Simulation summary

Crystal  Symmetry  System  Theory  Calculated E<sub>g</sub>^dir [eV]  observed
BaSe3  P-421m  +2.25% biaxial strain in the (001) plane, other dimensions held  PBEsol  1.017  unstrained BaSe3 (P-421m): smallest direct gap 1.7 eV (powder, optical absorption edge)